Formula; Symmetry; Method; Remark; Result; measured
NbSbF10; P-1; r²SCAN+rVV10; -; "linear pressure coefficient of E_g 34.3 meV/GPa; calculated band gap volume deformation potential -0.51 eV; calculated logarithmic volume derivative of the minimum direct bandgap -0.51 eV; bulk modulus of elasticity 15.0 GPa"; -
alpha-Na2S2; P-62m; r²SCAN; -; "linear pressure coefficient of E_g -33.0 meV/GPa; calculated band gap volume deformation potential 0.98 eV; calculated logarithmic volume derivative of the minimum direct bandgap -0.56 eV; bulk modulus of elasticity 29.7 GPa"; -
GeAs2Te4; R-3m; r²SCAN+rVV10; -; "linear pressure coefficient of E_g -111 meV/GPa; calculated band gap volume deformation potential 3.78 eV; bulk modulus of elasticity 34.1 GPa"; -
TiFe4Si3; P4/mmm; r²SCAN; -; "linear pressure coefficient of E_g 1.4 meV/GPa; calculated band gap volume deformation potential -0.37 eV; calculated logarithmic volume derivative of the minimum direct bandgap -0.42 eV; bulk modulus of elasticity 264 GPa"; -
γ-BLiO2; -; r²SCAN; -; "linear pressure coefficient of E_g 8.5 meV/GPa; calculated band gap volume deformation potential -1.46 eV; calculated logarithmic volume derivative of the minimum direct bandgap 0.14 eV; bulk modulus of elasticity 172 GPa"; -
C3Sc4; I-43d; r²SCAN; -; "linear pressure coefficient of E_g -28.1 meV/GPa; calculated band gap volume deformation potential 3.33 eV; calculated logarithmic volume derivative of the minimum direct bandgap 3.33 eV; bulk modulus of elasticity 118 GPa"; bulk modulus = 157 GPa
BaFTe; C2/m; r²SCAN+rVV10; -; "linear pressure coefficient of E_g -8.1 meV/GPa; calculated band gap volume deformation potential 0.31 eV; calculated logarithmic volume derivative of the minimum direct bandgap 1.36 eV; bulk modulus of elasticity 38.2 GPa"; -
ordered Ba0.5Sr0.5Y2O4; Pmc2_1; r²SCAN; -; "linear pressure coefficient of E_g 3.2 meV/GPa; calculated band gap volume deformation potential -0.39 eV; calculated logarithmic volume derivative of the minimum direct bandgap -0.39 eV; bulk modulus of elasticity 122 GPa"; -
Cr2VO5; I41/amd; r²SCAN+U; -; "linear pressure coefficient of E_g -4.5 meV/GPa; calculated band gap volume deformation potential 0.79 eV; calculated logarithmic volume derivative of the minimum direct bandgap 0.79 eV; d(log moment)/d(log volume) 0.24; bulk modulus of elasticity 176 GPa"; -
Ca2CrO6Ti; P2_1/c; r²SCAN+U; -; "linear pressure coefficient of E_g 0.6 meV/GPa; calculated band gap volume deformation potential -0.12 eV; calculated logarithmic volume derivative of the minimum direct bandgap 0.03 eV; d(log moment)/d(log volume) 0.45; bulk modulus of elasticity 193 GPa"; -
MgMoNbO6; P4_2nm; r²SCAN+U; -; "linear pressure coefficient of E_g -9.1 meV/GPa; calculated band gap volume deformation potential 1.72 eV; calculated logarithmic volume derivative of the minimum direct bandgap 1.59 eV; d(log moment)/d(log volume) 0.43; bulk modulus of elasticity 190 GPa"; -
MgZnPdF6; P-31c; r²SCAN; -; "linear pressure coefficient of E_g 5.6 meV/GPa; calculated band gap volume deformation potential -0.53 eV; calculated logarithmic volume derivative of the minimum direct bandgap -0.49 eV; d(log moment)/d(log volume) -0.01; bulk modulus of elasticity 95.1 GPa"; -
LaSeF; P-6m2; r²SCAN; -; "linear pressure coefficient of E_g -14.9 meV/GPa; calculated band gap volume deformation potential 1.26 eV; calculated logarithmic volume derivative of the minimum direct bandgap 1.26 eV; bulk modulus of elasticity 84.0 GPa"; -
LaO6ScTe; P-31c; r²SCAN; -; "linear pressure coefficient of E_g 38.4 meV/GPa; calculated band gap volume deformation potential -4.97 eV; bulk modulus of elasticity 130 GPa"; -
CdCu2SSe3Sn; Cm; r²SCAN; -; "linear pressure coefficient of E_g 27.8 meV/GPa; calculated band gap volume deformation potential -1.74 eV; calculated logarithmic volume derivative of the minimum direct bandgap -1.74 eV; bulk modulus of elasticity 62.8 GPa"; -
AgCrSe4Sn; Imma; r²SCAN; -; "linear pressure coefficient of E_g 12.5 meV/GPa; calculated band gap volume deformation potential -0.81 eV; calculated logarithmic volume derivative of the minimum direct bandgap -0.81 eV; d(log moment)/d(log volume) 0.55; bulk modulus of elasticity 64.8 GPa"; -
Ba2PO3N; Pnma; r²SCAN; -; "linear pressure coefficient of E_g 31.8 meV/GPa; calculated band gap volume deformation potential -2.52 eV; calculated logarithmic volume derivative of the minimum direct bandgap -2.52 eV; bulk modulus of elasticity 79.2 GPa"; -
IrPTe; P2_1/c; r²SCAN; -; "linear pressure coefficient of E_g 15.2 meV/GPa; calculated band gap volume deformation potential -2.32 eV; calculated logarithmic volume derivative of the minimum direct bandgap -2.53 eV; bulk modulus of elasticity 153 GPa"; -
FeIrO5Sr; P-1; r²SCAN+U; -; "linear pressure coefficient of E_g -4.7 meV/GPa; calculated band gap volume deformation potential 0.34 eV; calculated logarithmic volume derivative of the minimum direct bandgap -0.15 eV; d(log moment)/d(log volume) 0.07; bulk modulus of elasticity 72.7 GPa"; -
Ba4F2Te3; C2/m; r²SCAN+rVV10; -; "linear pressure coefficient of E_g -44.6 meV/GPa; calculated band gap volume deformation potential 1.56 eV; calculated logarithmic volume derivative of the minimum direct bandgap 2.55 eV; bulk modulus of elasticity 35.0 GPa"; -
LiNZn; F-43m; r²SCAN; -; "linear pressure coefficient of E_g 35.9 meV/GPa; calculated band gap volume deformation potential -4.61 eV; calculated logarithmic volume derivative of the minimum direct bandgap -4.61 eV; bulk modulus of elasticity 129 GPa"; -
Ba2CuO6W; I4/mmm; r²SCAN; -; "linear pressure coefficient of E_g -30.9 meV/GPa; calculated band gap volume deformation potential 3.69 eV; calculated logarithmic volume derivative of the minimum direct bandgap 3.01 eV; d(log moment)/d(log volume) 0.02; bulk modulus of elasticity 119 GPa"; -
C18H8B2N4S4; P-1; r²SCAN+rVV10; -; "linear pressure coefficient of E_g 33.4 meV/GPa; calculated band gap volume deformation potential -0.38 eV; calculated logarithmic volume derivative of the minimum direct bandgap -0.80 eV; bulk modulus of elasticity 11.4 GPa"; -
Na3SmMn3O3(AsO4)3; P63/m; r²SCAN+U; "4f levels left out; 4f moments left out"; "linear pressure coefficient of E_g 2.3 meV/GPa; calculated band gap volume deformation potential -0.19 eV; calculated logarithmic volume derivative of the minimum direct bandgap 0.11 eV; d(log moment)/d(log volume) 0.12; bulk modulus of elasticity 84.2 GPa"; -
Ba4O10Zr3; I4/mmm; r²SCAN; -; "linear pressure coefficient of E_g 16.5 meV/GPa; calculated band gap volume deformation potential -2.27 eV; calculated logarithmic volume derivative of the minimum direct bandgap -0.96 eV; bulk modulus of elasticity 138 GPa"; -
BaSnO2; P21/c; r²SCAN; -; "linear pressure coefficient of E_g -42.3 meV/GPa; calculated band gap volume deformation potential 2.18 eV; calculated logarithmic volume derivative of the minimum direct bandgap 1.76 eV; bulk modulus of elasticity 51.7 GPa"; -
C12H17KO; P21; r²SCAN+rVV10; -; "linear pressure coefficient of E_g -201 meV/GPa; calculated band gap volume deformation potential 1.66 eV; calculated logarithmic volume derivative of the minimum direct bandgap 1.62 eV; bulk modulus of elasticity 8.3 GPa"; -
FeO6TeY; P-31c; r²SCAN+U; -; "linear pressure coefficient of E_g 3.1 meV/GPa; calculated band gap volume deformation potential -0.47 eV; calculated logarithmic volume derivative of the minimum direct bandgap -0.47 eV; d(log moment)/d(log volume) 0.02; bulk modulus of elasticity 152 GPa"; -
CaAgCrF6; P-31c; r²SCAN+U; -; "linear pressure coefficient of E_g -54.2 meV/GPa; calculated band gap volume deformation potential 2.02 eV; calculated logarithmic volume derivative of the minimum direct bandgap 2.16 eV; d(log moment)/d(log volume) 0.02; bulk modulus of elasticity 37.2 GPa"; -
C13H13CuKN2O3S; P-1; r²SCAN+rVV10; -; "linear pressure coefficient of E_g -36.6 meV/GPa; calculated band gap volume deformation potential 0.52 eV; calculated logarithmic volume derivative of the minimum direct bandgap 0.50 eV; bulk modulus of elasticity 14.3 GPa"; -
BiCa2SbZn; Pmmn; r²SCAN+rVV10; -; "linear pressure coefficient of E_g -14.6 meV/GPa; calculated band gap volume deformation potential 0.60 eV; calculated logarithmic volume derivative of the minimum direct bandgap -0.04 eV; bulk modulus of elasticity 41.2 GPa"; -
NiFe5O8; C2/m; r²SCAN+U; -; "linear pressure coefficient of E_g -10.6 meV/GPa; calculated band gap volume deformation potential 2.05 eV; calculated logarithmic volume derivative of the minimum direct bandgap 2.01 eV; d(log moment)/d(log volume) 0.14; bulk modulus of elasticity 194 GPa"; -